chalcopyrite InCuSe₂
functional: DFT-r2SCAN
unit cell dimension a: 5.803 Å
lattice parameter c: 11.67 Å
calculated density: 5.683 g/cm^3
average distance from each atom to its closest neighbor: 2.472 Å
mean Cu–neighbor distance (4 nearest neighbors): 2.422 Å
experiment: a = 5.78, c = 11.62 Å, density = 5.77 g/cm³ (chalcopyrite)

Ag2HgSnS2Se2 (space group Fmm2), -2.4% biaxial strain in the (001) plane
functional: DFT-r2SCAN
unit cell dimension a: 8.030 Å
b-axis length: 8.254 Å
lattice parameter c: 12.56 Å
calculated density: 6.043 g/cm^3
average distance from each atom to its closest neighbor: 2.503 Å
shortest Hg–X distance (X in the first shell): 2.586 Å

AgSn2 (space group Fm-3m), -1.6% biaxial strain in the (111) plane
functional: DFT-r2SCAN
unit cell dimension a: 6.775 Å
calculated density: 7.394 g/cm^3
average distance from each atom to its closest neighbor: 2.923 Å
shortest Sn–X distance (X in the first shell): 2.923 Å
longest Sn–X distance (X = first-shell neighbor): 2.942 Å
strain perpendicular to the (111) plane: 4.815 %

ordered Hf₀.₅Zr₀.₅S₁.₅Se₀.₅ (space group #6), uniaxially strained by -1% along [001]
functional: HSE06+D3
unit cell dimension a: 6.120 Å
b-axis length: 3.677 Å
lattice parameter c: 6.282 Å
calculated density: 5.225 g/cm^3
average distance from each atom to its closest neighbor: 2.552 Å
shortest S–X distance (X in the first shell): 2.522 Å

ordered Ge₀.₂₅Si₀.₇₅ (space group #148), uniaxially strained by +1% along [0001]
functional: DFT-r2SCAN
unit cell dimension a: 9.489 Å
lattice parameter c: 5.861 Å
calculated density: 3.420 g/cm^3
average distance from each atom to its closest neighbor: 2.345 Å
shortest Ge–X distance (X in the first shell): 2.432 Å
longest Ge–X distance (X = first-shell neighbor): 2.447 Å

PtPd₄ (space group #69)
functional: DFT-PBEsol
unit cell dimension a: 3.890 Å
b-axis length: 3.886 Å
lattice parameter c: 19.35 Å
calculated density: 14.10 g/cm^3
average distance from each atom to its closest neighbor: 2.740 Å
mean Pt–neighbor distance (12 nearest neighbors): 2.747 Å

Al₃V₂ (space group #12), uniaxially strained by +1% along [001]
functional: DFT-r2SCAN
unit cell dimension a: 9.190 Å
b-axis length: 3.357 Å
lattice parameter c: 6.490 Å
calculated density: 4.217 g/cm^3
average distance from each atom to its closest neighbor: 2.598 Å
shortest V–X distance (X in the first shell): 2.503 Å

CsRbTeF6 (space group P3), -1% biaxial strain in the (0001) plane
functional: DFT-r2SCAN
unit cell dimension a: 6.590 Å
lattice parameter c: 4.452 Å
calculated density: 4.561 g/cm^3
average distance from each atom to its closest neighbor: 2.244 Å
shortest Te–X distance (X in the first shell): 1.976 Å
longest Te–X distance (X = first-shell neighbor): 2.151 Å

thortveitite (Sc2Si2O7) (space group C2/m)
functional: DFT-r2SCAN
unit cell dimension a: 6.524 Å
b-axis length: 8.520 Å
lattice parameter c: 4.694 Å
calculated density: 3.368 g/cm^3
average distance from each atom to its closest neighbor: 1.710 Å
lattice angle β of the conventional cell: 102.7 deg
experiment: a = 6.505, b = 8.501, c = 4.68 Å (295 K, powder X-ray diffraction, on the paper's own axes), density = 3.39 g/cm³

ordered Cd₀.₂Hg₀.₄Zn₀.₄S (space group #160)
functional: DFT-r2SCAN
unit cell dimension a: 4.006 Å
lattice parameter c: 50.07 Å
calculated density: 5.761 g/cm^3
average distance from each atom to its closest neighbor: 2.431 Å

SnPbNa₂Cl₆ (space group #146)
functional: DFT-r2SCAN
unit cell dimension a: 7.293 Å
lattice parameter c: 18.67 Å
calculated density: 3.386 g/cm^3
average distance from each atom to its closest neighbor: 2.728 Å
mean Na–neighbor distance (6 nearest neighbors): 2.802 Å

WTi (space group #25)
functional: DFT-r2SCAN
unit cell dimension a: 5.058 Å
b-axis length: 5.067 Å
lattice parameter c: 5.090 Å
calculated density: 11.80 g/cm^3
average distance from each atom to its closest neighbor: 2.592 Å

GaTlCs₂Cl₆ (space group #225)
functional: DFT-r2SCAN
unit cell dimension a: 10.80 Å
calculated density: 3.966 g/cm^3
average distance from each atom to its closest neighbor: 2.734 Å

Sn₂HfGeO₈ (space group #71)
functional: DFT-r2SCAN
unit cell dimension a: 6.263 Å
b-axis length: 6.627 Å
lattice parameter c: 6.676 Å
calculated density: 7.389 g/cm^3
average distance from each atom to its closest neighbor: 1.970 Å

SnLaO (space group #129)
functional: DFT-r2SCAN
unit cell dimension a: 4.091 Å
lattice parameter c: 8.411 Å
calculated density: 6.456 g/cm^3
average distance from each atom to its closest neighbor: 2.626 Å
mean Sn–neighbor distance (4 nearest neighbors): 3.128 Å

AlRuSr₂O₆ (space group #225)
functional: DFT-r2SCAN
remark: not the ground state
unit cell dimension a: 7.701 Å
calculated density: 5.808 g/cm^3
average distance from each atom to its closest neighbor: 2.072 Å